Calculated properties

Task: estimate the WC result for LaCoZn (space group #187) (on the lattice of LaIrZn).
Answer: calculated E_gap 0.00 eV

Experiment gives unstrained SiO2 (P3121) a volume of 12.62 Å³/atom (diffraction).
Q: What does non-SCC DFTB (tight binding) give for silica (space group #72) (-2.4% biaxial strain in the (010) plane)?
A: The cell volume per atom is 12.5 Å³/atom.